Simulation summary

trigonal TaW<sub>2</sub>N<sub>3</sub> in P3<sub>1</sub>21, No. 152 by r2SCAN → density 13.80 g/cm³, energy above competing phases 129 meV/atom, cohesive energy 7.03 eV/atom, states at Fermi level 0.10 per eV per atom
tetragonal CoPd<sub>7</sub> in I4/mmm, No. 139 by r2SCAN → magnetic moment 0.6 μB/atom
rhombohedral CaSc<sub>2</sub>Se<sub>4</sub> in R-3m, No. 166 by r2SCAN+rVV10 → shear modulus 23 GPa, Young's modulus 57 GPa
CaF6Si in No. 201 by a hybrid's calculation of manganese's light (HSE06 ΔSCF on r2SCAN+U's structure, scaled to measurement) → energy of Mn²⁺'s emission 2.5 eV
cubic CsLiMoO<sub>4</sub> by HSE06 → theoretical band gap 6.0 eV [experiment: optical gap = 4.2 eV (single crystal, optical absorption edge)]
triclinic Ag<sub>15</sub>InAl<sub>16</sub>Se<sub>24</sub>S<sub>8</sub> in P1, No. 1, temperature: 300, carriers: electrons, doping: 19 by r2SCAN → ratio of the best axis's peak power factor with electrons at 300 K by AMSET to the worst axis's at that doping 1.2, peak figure of merit with electrons at 300 K for an assumed lattice 0.15, electrons' deformation potential 4.8 eV, electronic permittivity, as AMSET was given it 6.1, static permittivity, as AMSET was given it 9.0
Ba2TeO5 in Pnma by HSE06 → theoretical band gap 3.7 eV
PbTiI6 in P-1 by r2SCAN+rVV10 → magnetic moment 0.0 μB/atom
ScFe2SiC in Cmcm by r2SCAN → formation energy -0.4 eV/atom
hexagonal SrZrN<sub>2</sub> in P6<sub>3</sub>/mmc, No. 194 by r2SCAN → formation energy -1.6 eV/atom
orthorhombic Ba<sub>2</sub>NiH<sub>4</sub> in Pnma, No. 62 by r2SCAN+rVV10 → bulk modulus 42 GPa
cubic Li<sub>2</sub>HgBr<sub>4</sub> in Fd-3m, No. 227 by r2SCAN+rVV10 → bulk modulus 30 GPa